DFT results

DFT-LDA run on Hg7 S4 Te3 in R3m, #160 (remark: doubtful: it includes the strain energy of another functional's geometry) finished: ΔHf = -0.2 eV/atom
r²SCAN-L run on C6 Hf1 Ta5 in P-3m1, #164 (remark: doubtful: it includes the strain energy of another functional's geometry) finished: ΔHf = -0.8 eV/atom
DFT-LDA run on Au1 Co1 N1 Sr2 in P4/mmm, #123 finished: ΔHf = -0.8 eV/atom
TM run on Cu1 Nb1 in P63/mmc, #194 finished: ΔHf = 0.6 eV/atom
HSE run on Ca1 Nb2 O6 in C2/m, #12 finished: ΔHf = -3.0 eV/atom; vs lab value: Ca1 Nb2 O6 (Pbcn): formation enthalpy -2664 kJ/mol, or -3.068 eV/atom (powder, 298.15 K)
RPA@r²SCAN run on Ga2 Pt2 Rh1 in P-3m1, #164 finished: ΔHf = -0.6 eV/atom
r²SCAN run on Ir1 Ni2 Pd1 Si2 in P4mm, #99 finished: ΔHf = -0.6 eV/atom
HSE run on Ge1 Si1 Sn1 Sr2 in Pm, #6 finished: ΔHf = -0.5 eV/atom
GGA-PBEsol run on Ga2 Pd1 in I4/mcm, #140 finished: ΔHf = -0.4 eV/atom
SevenNet-l3i5 (machine-learned potential) run on Ge1 Ta1 Ti1 in I4/mmm, #139 finished: ΔHf = -0.5 eV/atom
DFT-LDA run on Al2 Ru1 in P4/mmm, #123 (remark: doubtful: it includes the strain energy of another functional's geometry) finished: ΔHf = -0.5 eV/atom
HSE run on Ir3 Ni1 Ru2 Sc6 in C2/m, #12 finished: ΔHf = -1.0 eV/atom
r²SCAN run on Ni2 Sc3 Zn1 in P4/mmm, #123 finished: ΔHf = -0.5 eV/atom
RPA@r²SCAN run on Mg1 Nb2 Ti1 in P4/mmm, #123 finished: ΔHf = 0.1 eV/atom
PET-OMat-S (machine-learned potential) run on Zr3NiN in Cmcm finished: ΔHf = -1.0 eV/atom
r²SCAN-L run on Al9 Nb1 Ta2 in Fmmm, #69 finished: ΔHf = -0.4 eV/atom